Calculated properties

GaCr3S5 [P1] | r²SCAN | hole effective mass along [111] 1.4 mₑ | hole eff. mass (34° from [1−10]) 2.5 mₑ | hole eff. mass (26° from [11−1]) 2.8 mₑ
Ba4Pd3O9 [P1] | r²SCAN | barium 5p occupation number per atom 5.9 | occupied Ba 5p band center relative to the valence band maximum -11.36 eV | palladium 4d occupation number per atom 8.1 | occupied Pd 4d band center relative to the valence band maximum -3.30 eV | oxygen 2p occupation number per atom 5.1 | occupied O 2p band center relative to the valence band maximum -2.72 eV
Ca3CrN3 [P63/m] | r²SCAN | chromium 3d occupation number per atom 4.6 | occupied Cr 3d band center relative to the Fermi level -4.15 eV | nitrogen 2p occupation number per atom 4.4 | occupied N 2p band center relative to the Fermi level -4.29 eV
Li3Au3Zn2 [Immm] | r²SCAN | ε″ (interband, 3 eV) 7.0 | ε″ (interband, 5 eV) 4.1
Sc10Sn3Sb3 [P-62m] | r²SCAN | antimony 5s occupation number per atom 1.5 | occupied Sb 5s band center relative to the Fermi level -10.23 eV | antimony 5p occupation number per atom 3.9 | occupied Sb 5p band center relative to the Fermi level -3.47 eV
melilite-type Sr2MnSi2O7 | r²SCAN+U | in-plane (ab) electron effective mass 0.46 mₑ | electron effective mass along [001] 0.51 mₑ
B2 OsSi | r²SCAN | intraband plasma frequency 6.18 eV | root-mean-square Fermi velocity 11.8 ×10⁵ m/s | product of resistivity and mean free path 16.3 ×10⁻¹⁶ Ω m²
TaNbVO6 [P-31c] | HSE | calculated electronic band gap 1.50 eV
CdZnTeSe [I212121] | HSE | calculated electronic band gap 1.64 eV
CrPt6Al [#123] | r²SCAN | enthalpy of formation -0.52 eV/atom
CsMgZnF6 [#74] | r²SCAN | zinc site moment 0.29 Bohr magnetons
Zr3TcZn2 [#123] | r²SCAN | ε″ (interband, 3 eV) 19 | ε″ (interband, 5 eV) 11
antiperovskite Fe3RhN | r²SCAN | magnetic moment 1.92 μB per atom [measured: net moment 1.66 μB/atom (from the saturation magnetisation)]
Bi2Cu4S5 [#166] | r²SCAN | bismuth 6s occupation number per atom 2.0 | occupied Bi 6s band center relative to the Fermi level -11.18 eV | bismuth 6p occupation number per atom 2.4 | copper 3d occupation number per atom 9.6 | occupied Cu 3d band center relative to the Fermi level -2.37 eV | sulfur 3p occupation number per atom 4.8
Ru3Ga2Al [#65] | r²SCAN | volume 13.4 A^3/atom
Mg3Au2Sn [#123] | r²SCAN | shortest Mg–Au distance 2.82 Å | shortest Mg–Sn distance 3.22 Å
Sc2NiOs3 [#166] | r²SCAN | ε″ (interband, 0.5 eV) 62 | ε″ (interband, 0.75 eV) 55 | ε″ (interband, 1 eV) 49 | ε″ (interband, 1.25 eV) 46 | ε″ (interband, 1.5 eV) 48 | ε″ (interband, 2 eV) 36
Ca2La [#63] | r²SCAN | bulk resistivity times mean free path along the axis where the product is largest 64.5 ×10⁻¹⁶ Ω m² | current spin polarization 15 %
Ba2NiPdO5 [#36] | r²SCAN+U | volume 15.1 A^3/atom
Co7Ni5 [#25] | r²SCAN | elastic stiffness constant C44 149 GPa | elastic stiffness constant C55 143 GPa | elastic stiffness constant C66 45.9 GPa
RbSnF3 [#59] | r²SCAN+rVV10 | volume 20.7 A^3/atom [measured: RbSnF3 (P21/c): volume 20.64 Å³/atom (296 K, diffraction)]
FrSnBr3 [#221] | r²SCAN+rVV10 | Bader partial charge averaged over Fr sites 0.88 e | Bader partial charge averaged over Sn sites 1.18 e | Bader partial charge averaged over Br sites -0.69 e
Ca2Ni2In [#71] | r²SCAN | bulk resistivity times mean free path along the axis where the product is largest 18.9 ×10⁻¹⁶ Ω m²
Y2Rh2Cu [C2/c] | r²SCAN | intraband plasma frequency 3.33 eV | root-mean-square Fermi velocity 4.22 ×10⁵ m/s | product of resistivity and mean free path 20.3 ×10⁻¹⁶ Ω m² | ω_p,min 3.06 eV | ħω_p (max) 3.53 eV | ρ × λ (best axis) 18.1 ×10⁻¹⁶ Ω m²
KSrIrO3 [#12] | r²SCAN | magnetic moment 0.00 μB per atom
RbKMnI4 [#11] | r²SCAN+U+rVV10 | rubidium 4p occupation number per atom 6.0 | occupied Rb 4p band center relative to the valence band maximum -10.11 eV | potassium 3p occupation number per atom 6.0 | occupied K 3p band center relative to the valence band maximum -12.90 eV | manganese 3d occupation number per atom 5.3 | occupied Mn 3d band center relative to the valence band maximum -3.48 eV
Sc2TiCo5Si2 [P4/mbm] | r²SCAN | volume 13.4 A^3/atom
MgZnAl4 [Pmmm] | r²SCAN | zinc 3d occupation number per atom 9.9 | occupied Zn 3d band center relative to the Fermi level -7.90 eV | aluminum 3p occupation number per atom 2.4 | occupied Al 3p band center relative to the Fermi level -4.06 eV
Ni2Au2In [#74] | r²SCAN | reflectance at 450 nm 51 % | reflectance at 550 nm 53 % | reflectance at 633 nm 56 % | reflectance at 650 nm 57 %
CsCl-type LiPd | r²SCAN | volume-normalized absorption cross section of a small nanosphere in water (400–700 nm) 23 μm²/μm³ | volume-normalized absorption cross section of a small nanosphere in water (700–1350 nm) 7.4 μm²/μm³
ScNbGe [#139] | r²SCAN | mean local plus induced spin moment per Sc atom 0.42 Bohr magnetons
YMnAl3 [#62] | r²SCAN | elastic stiffness constant C44 70.3 GPa | elastic stiffness constant C55 39.6 GPa | elastic stiffness constant C66 57.9 GPa